Computed values

| formula | symmetry | case | theory | remark | highest Γ-point phonon frequency [cm^-1] | lab value |
|---|---|---|---|---|---|---|
| GeSi2 | P-3m1 | -1% biaxial strain in the (0001) plane | SevenNet-0 (machine-learned potential) | without LO-TO splitting | 397 | - |
| zirconium nitride | P6₃/mmc | under uniaxial strain of +1% in the [0001] direction | DFT (PBEsol) | without LO-TO splitting | 627 | - |
| ordered In₀.₅Al₀.₅Sb | P-4m2 | - | DFT (PBE) | without LO-TO splitting | 303 | - |
| Al2 Ni1 | Fm-3m | - | DFT (LDA) | without LO-TO splitting | 325 | - |
| Ge1 O8 Si1 Sn2 | Cmmm | - | MACE-MPA-0+D3(BJ) (machine-learned potential) | without LO-TO splitting | 801 | - |
| elpasolite CLLC | - | pressurized to 1 GPa | PET-OMat-S (machine-learned potential) | without LO-TO splitting | 277 | - |
| Al2 Cu1 In1 O4 | P-6m2 | - | DFT (LDA) | without LO-TO splitting | 817 | - |
| C1 Ga2 S1 | P3m1 | (10-10)-plane biaxial strain: +2.4% | DFT (PBEsol) | without LO-TO splitting | 616 | - |
| InBAs2 | P-4m2 | - | PET-OMAD-S (machine-learned potential) | without LO-TO splitting | 566 | - |
| HfWO5 | I4mm | - | PET-OMAD-S (machine-learned potential) | without LO-TO splitting | 1019 | - |
| double perovskite cesium silver indium bromide | Fm-3m | - | DFT (LDA) | without LO-TO splitting | 186 | - |
| Ge2 Si2 W1 Zr3 | Pm | - | SevenNet-0 (machine-learned potential) | without LO-TO splitting | 347 | - |
| zinc blende Si₀.₅Ge₀.₅ | F-43m | +1.6% equibiaxial strain in (110), other strain components zero | Tersoff (force field) | without LO-TO splitting | 433 | Si0.5Ge0.5 (diamond-type random alloy, Fd-3m): highest zone-centre phonon 490 cm⁻¹ (film, 300 K, Raman scattering) |
| platinum silicide | Pnma | lattice parameters set to NiSi values | PET-OMat-S (machine-learned potential) | without LO-TO splitting | 543 | - |
| Al2SeS | - | sheet, +2% biaxial strain in its plane | DFT (r2SCAN) | without LO-TO splitting | 469 | - |
| As2 Nb3 Si4 | C222 | - | PET-OMat-S (machine-learned potential) | without LO-TO splitting | 377 | - |
| O6 Ru1 Sc1 Sr2 | R-3 | - | MACE-MPA-0 (machine-learned potential) | without LO-TO splitting | 745 | - |
| wurtzite AlSb | P63mc | - | DFT (PBE) | without LO-TO splitting | 311 | AlSb (F-43m): highest zone-centre phonon 319 cm⁻¹ (infrared reststrahlen reflectivity) |
| Al3 N1 P2 | I-4m2 | - | DFT (PBE) | without LO-TO splitting | 526 | - |
| C1 Ge4 | I-4m2 | - | GFN1-xTB (tight binding) | without LO-TO splitting | 462 | - |
| Au4 Cd1 Cs2 S4 | Ibam | - | PET-MAD-S 1.6 (machine-learned potential) | without LO-TO splitting | 347 | - |
| rhombohedral SbI3 | R-3 | +1% biaxial strain in the (0001) plane, other dimensions held | PBE+D3(BJ) | without LO-TO splitting | 162 | unstrained SbI3 (R-3): highest zone-centre phonon 177 cm⁻¹ (powder, Au mode, dispersed in Nujol, infrared absorption) |
| Ag1 Cu1 In1 Ru1 | Pmmm | - | SevenNet-0 (machine-learned potential) | without LO-TO splitting | 195 | - |
| S2 Se1 Te3 Zn6 | P31m | (0001)-plane biaxial strain: +1.6% | Stillinger-Weber (force field) | without LO-TO splitting | 401 | - |